{"compound": "InMn2AgTe4", "space_group": "I-42m, No. 121", "method": "DFT-HSE06", "calculated VBM–CBM gap [eV]": 2.1}
{"compound": "Pd3NiCsTe2 (001)", "space_group": "Amm2, No. 38", "method": "RPBE", "ΔE_H (RPBE) [eV]": 0.14}
{"compound": "KTbS2", "space_group": "R-3m", "method": "DFT-r2SCAN", "V/N [Å³ per atom]": 26, "lab value": "volume 25.94 Å³/atom (295 K, diffraction)"}
{"compound": "V5S9", "space_group": "P-3m1, No. 164", "method": "DFT-r2SCAN", "crystallographic density D_x [g/cm3]": 3.59, "energy above the lowest-energy combination of other phases [meV per atom]": 31, "cohesive energy [eV/atom]": 4.66, "N(E_F) [per eV per atom]": 0.29}
{"compound": "Sc6MgC2O6", "space_group": "Fmmm, No. 69", "method": "DFT-HSE06", "calculated VBM–CBM gap [eV]": 0.9}
{"compound": "Ta2HfN", "space_group": "P4/nmm, No. 129", "method": "DFT-r2SCAN", "magnetic moment [μB/atom]": 0.0}
{"compound": "CuHgTeBr", "space_group": "Pmma", "method": "DFT-r2SCAN", "V/N [Å³ per atom]": 29}
{"compound": "Al4PS3Cl3", "space_group": "R-3m, No. 166", "method": "r2SCAN+rVV10", "V/N [Å³ per atom]": 28}
{"compound": "Ta3TiS6", "space_group": "Cmcm, No. 63", "method": "r2SCAN+rVV10", "crystallographic density D_x [g/cm3]": 7.32, "energy above the lowest-energy combination of other phases [meV per atom]": 49, "cohesive energy [eV/atom]": 6.22, "N(E_F) [per eV per atom]": 0.20}
{"compound": "Mo3Sb", "space_group": "Pm-3n, No. 223", "method": "DFT-r2SCAN", "V/N [Å³ per atom]": 16}
{"compound": "Li12SiH16", "space_group": "I-43m, No. 217", "method": "DFT-r2SCAN", "bulk modulus [GPa]": 23}
{"compound": "SnZn2SiN4 (010)", "space_group": "Pc, No. 7", "method": "r2SCAN+rVV10", "VBM depth below vacuum [eV]": 5.2}
{"compound": "GeSi2N4", "space_group": "R-3, No. 148", "method": "DFT-HSE06", "calculated smallest direct gap [eV]": 5.46}
{"compound": "LiBaMgAlSiN4", "space_group": "I-4", "method": "PBEsol, at the ground state's structure", "estimated depth of the Ce³⁺ 5d level below the conduction band edge [eV]": -0.01}
{"compound": "FeMnYO4", "space_group": "P21/c, No. 14", "method": "DFT-r2SCAN", "bulk modulus [GPa]": 139}
{"compound": "epsilon-titanium monoxide", "method": "DFT-PBEsol", "V/N [Å³ per atom]": 10, "lab value": "TiO (Fm-3m): volume 9.89 Å³/atom (diffraction)"}